Simulation summary

According to DFT (PBEsol), Cu2 Ge2 S1 Se3 in Cmmm has a formation energy per atom of -0.13 eV atom⁻¹. At the DFT (PBEsol) level, Al3 Cr1 Si2 Zr3 in P-62m shows a volume of 16.6 Å^3/atom. According to PET-OMat-S (machine-learned potential), In3PAsSb in P3m1 has a formation energy per atom of -0.15 eV atom⁻¹. According to HSEsol, Al1 Cr2 Lu1 O6 in R3 (in the ScCr2AlO6 lattice) has an incompressibility of 268 GPa. According to DFT (PBEsol), Bi1 Co1 Ti1 in F-43m (in the TiCoSb lattice) has a magnetic moment per atom of 0.00 Bohr magnetons per atom. According to DFT (r2SCAN), Se2 Sn2 Ti1 Zr1 in P4mm (at a pressure of 1 GPa) has a volume of 21.0 Å^3/atom. At the rVV10 level, C10H14MgN4O8 in P-1 (at a pressure of 2 GPa) (remark: doubtful) shows an electron band mass of 2.48 m_0. At the rev-vdW-DF2 level, alpha-tin monoselenide (under +3.38% shear between [010] and [001]) shows a hole effective mass mh* harmonically averaged over directions of 0.265 m_0, a strain energy of 3.635 meV per atom and a stress in shear of 1.264 GPa. When unstrained SnSe (orthorhombic, distorted NaCl, Pnma) is measured, the hole mass is 0.15 m_e. At the hybrid DFT (HSE06) level, C2 Mo2 N3 Zr3 in R3m (at a pressure of 5 GPa) shows a calculated energy gap of 0.00 eV. At the rMGGAC level, C20H20S2 in P-1 (at a pressure of 2 GPa) (remark: doubtful) shows a hole effective mass mh* harmonically averaged over directions of 2.078 m_0. According to DFT (PBEsol), Co2Al5 in R-3m (no spin) has a near-Fermi-level density of states (DOS, window half-width ≈ 0.4 eV) of 0.677 states/eV per atom and an energy relative to the ferromagnetically initialized state of 10.99 meV per Co atom. At the N12 level, N1 O3 Sr2 Ta1 in Immm (-1.5% (001) biaxial strain) shows a volume of 14.1 Å^3/atom. According to DFT (r2SCAN), silica (SiO2) in Ama2 (at a pressure of 12 GPa) has a volume of 11.6 Å^3/atom. Experimentally, SiO2 (P3121) at ambient pressure has a volume of 12.56 Å³/atom (diffraction). At the hybrid DFT (HSE06) level, Li1 Nb1 Rh1 Tl1 in F-43m shows a calculated energy gap of 1.31 eV. According to DFT (PBEsol), ScPO4 in P6222 has a calculated lowest direct band-gap energy E_dir of 5.179 eV. At the PET-MAD-S 1.6 (machine-learned potential) level, Sc8Fe3RuPd4 in I4/mmm (at 6 GPa) shows a volume of 15.7 Å^3/atom. According to r²SCAN+D3(BJ), C13H6F3I2N in P212121 (remark: doubtful) has a hole effective mass mh* harmonically averaged over directions of 1.992 m_0. At the DFT (PBEsol) level, Cu1 La3 S7 Zr1 in P6_3 (under biaxial strain of +2.4% in the (10-10) plane, other dimensions fixed) shows an electron band mass of 0.91 m_0. At the DFT (r2SCAN) level, epsilon-Ag3Sn (-2% (100) biaxial strain) shows a near-Fermi-level density of states (DOS, window half-width ≈ 0.2 eV) of 0.253 states/eV per atom, a strain energy of 5.960 meV per atom and an average in-plane normal stress (+ tensile, − compressive) of -2.528 GPa. At the PBEsol+DMFT level, Ag2 Mn2 Ni1 O6 in R-3 (remark: not the ground state) shows a largest long-lived d-shell local moment in the paramagnetic state of 2.952 μB and a highest instantaneous on-site magnetic moment of the d electrons of 3.134 μB. According to HSEsol+SOC, Sc1 Ta5 in Cmmm (at a pressure of 1 GPa) has a calculated energy gap of 0.00 eV. According to AM05, Ni2In-type strontium fluoride in P6_3/mmc has a calculated energy gap of 5.98 eV. At the DFT (LDA) level, C6H3I2NSe3 in P-1 (remark: doubtful: it includes the strain energy of another functional's geometry) shows a formation energy per atom of 0.28 eV atom⁻¹. At the PET-OMat-S (machine-learned potential) level, Nb2CN in P-3m1 (-0.75% biaxial strain in the (10-10) plane) shows a strain energy of 2.405 meV per atom and an average in-plane normal stress (+ tensile, − compressive) of -4.556 GPa.